YPaO4 (I41/amd) / HSE / calculated minimum direct energy gap 4.703 eV
InGaAl2N4 (Pm) / GW (G0W0@PBE) / calculated minimum direct energy gap 2.782 eV
Tl2MgZnH6 (Fm-3m) / GW (G0W0@PBE) / calculated minimum direct energy gap 1.790 eV
GaAlAs2 (Cm), -0.8% biaxial strain parallel to (100) / WC / calculated minimum direct energy gap 1.023 eV
GeBiSbTe4, sheet, -2% biaxial strain in its plane / HSE / calculated minimum direct energy gap 0.906 eV
GaAlO3 (Cm), pressurized to 10 GPa / GGA-PBE / calculated minimum direct energy gap 3.495 eV; vs observed: GaAlO3 (alloy, R-3c): band gap 6.45 eV (film, XPS energy-loss onset)
KAlZr2O6 (Amm2) / GGA-PBEsol / calculated minimum direct energy gap 3.534 eV
CaMg2Sb2 (P-3m1) / GGA-PBE / calculated minimum direct energy gap 1.378 eV
InAlO3 (R32), uniaxial strain ε = +1.5% along [1-100] / DFT-LDA / calculated minimum direct energy gap 2.583 eV
ZrSSe (P3m1) / HSE / calculated minimum direct energy gap 2.010 eV
ZrSiO4 (Imm2), on the lattice of GeSiO4 / GGA-PBEsol / calculated minimum direct energy gap 4.508 eV
SnSiC2 (P63mc), uniaxial strain ε = -1% along [0001] / B3LYP / calculated minimum direct energy gap 3.623 eV
antiperovskite Na3OCl, -2% biaxial strain parallel to (111) / TASK / calculated minimum direct energy gap 4.763 eV
MoS3, freestanding sheet / HSE06@PBE / calculated minimum direct energy gap 2.422 eV
ScInAl2As4 (P3m1) / HSE / calculated minimum direct energy gap 1.815 eV
fluorite ZrO2 / GW (G0W0@PBE) / calculated minimum direct energy gap 5.249 eV; vs observed: ZrO2 (monoclinic, P21/c): smallest direct gap 5.3 eV (electron energy loss spectroscopy)
Mg2SiO4 (Fd-3m) / GGA-PBE / calculated minimum direct energy gap 4.771 eV; vs observed: Mg2SiO4 (forsterite, olivine, Pnma): band gap 8.8 eV (approximate)
Zn2Ga3AlO8 (R-3m) / PBE0@PBE / calculated minimum direct energy gap 5.495 eV
MgCd2Zn2Te5 (Imm2), +1% biaxial strain parallel to (001) / DFT-LDA / calculated minimum direct energy gap 1.054 eV
SnSi3C4 (Pmm2) / GW (G0W0@PBE) / calculated minimum direct energy gap 1.958 eV
chalcopyrite CuInSe2 (I-42d), pressurized to 1 GPa / HSE / calculated minimum direct energy gap 0.658 eV; vs observed: CuInSe2 (chalcopyrite, I-42d) at ambient pressure: band gap 1.02 eV (approximate)
HfTi3O8 (C2/m), +1.5% uniaxial strain along [001], other dimensions held / r²SCAN / calculated minimum direct energy gap 2.332 eV
GaAlBN3 (P3m1) / DFT-LDA / calculated minimum direct energy gap 3.416 eV
Pb3Si3N8 (R3) / HSE / calculated minimum direct energy gap 1.464 eV